Simulation summary

According to r²SCAN, tin monocarbide (SnC) (space group P3m1) has a ΔHf of 0.69 eV/atom.
At the MACE-MPA-0 (machine-learned potential) level, NiPtSi2 (space group Pmc21) shows a V/N of 13.7 Å3/atom.
According to PET-OMat-S (machine-learned potential), PbCdSeTe (space group R3m) has a lowest zone-center optical phonon frequency (negative if imaginary) of 43.78 1/cm.
At the LDA level, CsOSeTi (space group Pmm2) shows a V/N of 24.8 Å3/atom.
At the PET-OMat-S (machine-learned potential) level, W3TlO9 (space group P6mm) (-3.6% biaxial strain in the (10-10) plane, other dimensions held) (remark: doubtful) shows a strain-induced change in total energy of 57.88 meV atom⁻¹ and an average in-plane stress (tensile positive) of -18.84 GPa.
According to PBEsol, AlAsGa4P4 (space group Imm2) (remark: doubtful) has a me* of 0.32 m_e.
At the LDA level, Ag2AlCo2Sb (space group P3m1) (on the lattice of Co2Ag2AlAs) shows a density of states within about 0.2 eV of the Fermi energy of 0.742 states/eV per atom.
According to PBE, HfO6Pb2Sn (space group R3m) has a V/N of 14.4 Å3/atom.
According to PBE, PdSn4 (space group Ccce) has a density of 7.751 g cm⁻³, a nearest-neighbor distance averaged over all atoms of 2.825 angstrom, a lattice parameter along the a axis of 6.540 angstrom, a unit-cell edge length b of 11.66 angstrom, a unit cell dimension c of 6.530 angstrom and an average distance from the Pd site to its 8 nearest neighbors of 2.833 angstrom. When it is measured, a = 6.442, b = 11.445, c = 6.389 Å (diffraction, on the paper's own axes).
According to MEAM (force field), rock-salt niobium(IV) carbide (space group Fm-3m) (+1.6% biaxial strain in the (001) plane) (remark: without LO-TO splitting) has a highest Γ-point phonon frequency of 561 1/cm. Experiment gives unstrained NbC (Fm-3m) a zone-centre TO phonon of 17 THz, or 567 cm⁻¹ (zone-centre optical mode, TO and LO not distinguished).
At the PBEsol level, AlGaP2 (space group Cm) shows a relative energy vs. the Cm ordering with 44% heteroatomic pairs of 0.610 meV atom⁻¹.
According to revPBE, monoclinic HfO2 (space group P21/c) (remark: doubtful: it includes the strain energy of another functional's geometry) has an energy difference ΔE with respect to the fluorite structure of -89.75 meV atom⁻¹.